Calculated properties

1. Ca2CrF10Mn (space group P-1, No. 2), under 6 GPa: GGA-PBEsol highest spin magnetic moment among all atomic sites 3.554 μB
2. MnNi7 (space group R-3m, No. 166), with the lattice vectors of MnPd7: GGA-PBEsol C13 -3.80 GPa, C33 79.19 GPa, C44 31.29 GPa, highest spin magnetic moment among all atomic sites 4.090 μB, VRH Poisson's ratio 0.010, aggregate compressional wave velocity VP 3.192 km/s
3. CoPd5 (space group Cmmm), spins parallel: r²SCAN-L highest spin magnetic moment among all atomic sites 2.164 μB
4. Cd2Hg2SeTe3 (space group P1, No. 1): HSE calculated Eg 0.34 eV
5. C8H6N2O2Te4 (space group P-1), +1.5% biaxial strain in the (010) plane: r²SCAN+D3(BJ) average volume per atom 14.9 Å3/atom
6. Ag2Ca3In (space group P4/mmm, No. 123): HISS calculated Eg 0.00 eV
7. Na2HgBr4 (space group Cmmm): r²SCAN lattice parameter a 8.400 Å, cell length b 11.85 Å, c 4.145 Å, mass density 4.556 g/cm³, mean NN distance 2.879 Å
8. CoTa (space group Pm-3m, No. 221), biaxially strained by -2% in the (001) plane: DFT-LDA (remark: not the ground state) DOS near EF (about ±0.2 eV) 1.474 states/eV per atom, Fermi velocity averaged over the Fermi surface 3.583 10⁵ m/s, highest spin magnetic moment among all atomic sites 0.000 μB
9. C4H8N3O4P (space group P1, No. 1), under 1.5 GPa: r²SCAN+D3(BJ) calculated minimum direct band gap 3.643 eV
10. ordered PbSe0.5Te0.5, nanosheet: DFT-LDA (remark: doubtful) effective mass of electrons 0.14 m_0
11. Cs2HgRb2Sb2 (space group R-3m, No. 166): HSE effective mass of electrons 0.28 m_0
12. InNNi2Sc (space group P4/mmm, No. 123): GGA-PBEsol ΔEf -0.45 eV atom⁻¹
13. CdS2SeZn2 (space group R3m, No. 160): GGA-PBEsol modulus of rigidity (Hill average) 24.26 GPa, Hill Young's modulus EH 64.83 GPa, C11 97.98 GPa, C12 48.76 GPa, C13 43.28 GPa
14. MgPb3SnTe5 (space group R3m): GGA-PBEsol orientationally averaged effective hole mass (harmonic average) 0.110 m_0
15. RbScSSe (space group R3m): r²SCAN calculated minimum direct band gap 2.533 eV
16. Ag4Al5 (space group P-1, No. 2): EAM (force field) softest optical mode frequency at q = 0 (negative if unstable) 64.63 cm-1
17. MoNbTe4 (space group P-3m1, No. 164): r²SCAN (remark: doubtful: it includes the strain energy of another functional's geometry) ΔEf -0.40 eV atom⁻¹
18. Sc3Zr2N4 (space group R-3m): N12 ΔEf -1.58 eV atom⁻¹
19. C10H8N2 (space group P21/c, No. 14), under 3 GPa: HSE06+D3 calculated minimum direct band gap 3.915 eV, orientationally averaged effective hole mass (harmonic average) 2.509 m_0
20. Ge2IrNi3Si2 (space group Pm, No. 6), uniaxial strain ε = -2.4% along [001]: r²SCAN DOS near EF (about ±0.2 eV) 0.280 states/eV per atom, elastic strain energy 4.395 meV/atom, uniaxial stress (tension positive) -4.315 GPa
21. Cs2PdSe2 (space group Immm, No. 71): DFT-LDA orientationally averaged effective hole mass (harmonic average) 1.111 m_0
22. GeSb (space group R3m), on the lattice of SiSb: r²SCAN DOS near EF (about ±0.2 eV) 0.059 states/eV per atom
23. BiLa2Te (space group Cmme, No. 67), biaxially strained by +1.5% in the (001) plane: GGA-PBEsol DOS near EF (about ±0.4 eV) 0.538 states/eV per atom, elastic strain energy 4.643 meV/atom, mean in-plane stress σ∥ (positive = tensile) 1.423 GPa
24. L10 FeNi, under 4 GPa: GGA-PBEsol average volume per atom 10.5 Å3/atom; vs lab value: FeNi (P4/mmm) at ambient pressure: volume 11.49 Å³/atom (diffraction)
25. Ga2SSeTe (space group Cm): vdW-DF2 softest optical mode frequency at q = 0 (negative if unstable) 48.28 cm-1
26. MgPb3S2SeTe (space group I4mm, No. 107), uniaxial strain ε = -0.8% along [110]: r²SCAN average volume per atom 28.2 Å3/atom
27. TiMo (space group P4/nmm): r²SCAN DOS near EF (about ±0.2 eV) 1.322 states/eV per atom, Fermi velocity averaged over the Fermi surface 3.280 10⁵ m/s
28. AgCdCr4Se8 (space group F-43m, No. 216): GGA-PBEsol magnetic moment per atom 0.79 μB/atom
29. Al2Ir3Ta (space group P4/mmm, No. 123), under 20 GPa: HSE average volume per atom 13.2 Å3/atom
30. chromium sulfide chloride (space group P3m1, No. 156), under 4 GPa: HLE17 magnetic moment per atom 1.00 μB/atom
31. MnPt3 (space group P63/mmc, No. 194): OFR2 ΔEf -0.32 eV atom⁻¹
32. TaCoNi2 (space group Amm2), +3% biaxial strain in the (001) plane: vdW-DF2 calculated Eg 0.00 eV